DFT results

crystal	space group	case	measured	method	remark	result
Ti5Zr	P-6m2, #187	+3% [11-20] uniaxial strain	-	SCAN	-	average DOS within approximately ±0.2 eV of the Fermi level 0.941 states/eV per atom
Mo3Ti	R-3m, #166	-	-	DFT-r2SCAN	-	average volume per atom 16 Å³/atom
Ruddlesden-Popper Mo2Sr3O7	-	biaxial ε_∥ = -2%, (001) plane	-	RPBE	-	average DOS within approximately ±0.4 eV of the Fermi level 0.388 states/eV per atom; mean in-plane normal stress in the tension-positive convention -5.880 GPa
PtCo3Si4	R3, #146	+1% [0001] uniaxial strain	-	DFT-PBE	-	average strain perpendicular to the loading direction -0.322 %
Sn3Mg5Rb2	I4/mmm, #139	-	-	PET-OMAD-S (machine-learned potential)	-	ΔE_f -0.2 eV/atom
CaWO4	I41/a	-3% biaxial strain in the (001) plane, other dimensions held	-	DFT-PBE	-	direction-averaged hole mass m_h (harmonic mean) 2.067 m₀; mean in-plane normal stress in the tension-positive convention -6.885 GPa
TiNb4CN4	R3m, #160	under 2.5 GPa pressure	-	DFT-PBE	-	average volume per atom 11 Å³/atom
TiTaW	Imma	-	-	DFT-PBEsol	-	average volume per atom 17 Å³/atom
AlBNAs	P-6m2	-	-	PBE+D3	without LO-TO splitting	maximum zone-center phonon frequency (no LO-TO splitting) 954 cm-1
TiZn2	P63/mmc	-1% uniaxial strain along [11-20]	unstrained TiZn2 (P63/mmc): volume 15.19 Å³/atom (diffraction)	PET-OMat-S (machine-learned potential)	-	average volume per atom 15 Å³/atom
SnSi2	P6/mmm	-	-	PW91	-	average DOS within approximately ±0.2 eV of the Fermi level 0.595 states/eV per atom; mean Fermi velocity ⟨v_F⟩ 9.983 10⁵ m/s; ΔE (vs. I41/amd phase) 155.9 meV per atom
rock-salt NbC	-	biaxial ε_∥ = +2.4%, (001) plane	unstrained NbC (Fm-3m): volume 11.16 Å³/atom (diffraction)	DFT-r2SCAN	-	average volume per atom 12 Å³/atom
BiAuO2	P4mm, #99	-	-	PBE+D3(BJ)	-	average volume per atom 16 Å³/atom
AgCo2Sn	F-43m	-	-	DFT-PBEsol	-	net spin moment 0.7 μB per atom
Fe3Hf7B2C6	P6/mmm, #191	-	-	DFT-PBE	-	net spin moment 0.1 μB per atom
ordered Ta0.5Nb0.5C	P4/mmm, #123	+0.75% [110] uniaxial strain	-	WC	-	average volume per atom 11 Å³/atom
wurtzite GaN	P63mc, #186	biaxial ε_∥ = +2.4%, (11-20) plane	-	DFT-PBEsol	-	out-of-plane strain normal to (11-20) -1.337 %
PtSi	P213, #198	-	PtSi (Pnma): formation enthalpy -120 kJ/mol (298.15 K)	SCAN	doubtful: it includes the strain energy of another functional's geometry	ΔE_f -0.6 eV/atom
wurtzite BiGa	-	under 2 GPa pressure	-	DFT-r2SCAN	-	lattice parameter a 4.415 Å; cell parameter along the c axis 7.274 Å; crystallographic density D_x 7.537 g/cm3; mean nearest-neighbour (NN) spacing 2.709 Å; mean distance between the bismuth site and the 4 closest atoms 2.712 Å
FeCrV2	P4/mmm, #123	-	-	DFT-PBE	-	average DOS within approximately ±0.2 eV of the Fermi level 0.650 states/eV per atom; mean Fermi velocity ⟨v_F⟩ 2.337 10⁵ m/s
InGa	Aem2	+2.4% uniaxial strain along [001]	-	DFT-r2SCAN	-	average DOS within approximately ±0.2 eV of the Fermi level 0.200 states/eV per atom; strain energy per atom 2.483 meV per atom; longitudinal stress in uniaxial tension (+) or compression (−) 1.610 GPa
ordered Al0.75Ga0.25N	P3m1, #156	-	-	DFT-PBE	-	lattice parameter a 3.150 Å; cell parameter along the c axis 20.32 Å; crystallographic density D_x 3.931 g/cm3; mean nearest-neighbour (NN) spacing 1.914 Å; shortest Al nearest-neighbour distance 1.909 Å; maximum distance from Al to its first-shell neighbors 1.913 Å
NiCoFe2	Cm, #8	under 10 GPa pressure	-	DFT-PBE	-	maximum distance from Ni to its first-shell neighbors 2.543 Å; relative volume variation -4.669 %
ferroelectric NbLiO3	-	biaxial ε_∥ = -1.5%, (11-20) plane	-	PET-OMat-S (machine-learned potential)	-	strain energy per atom 3.654 meV per atom; mean in-plane normal stress in the tension-positive convention -3.560 GPa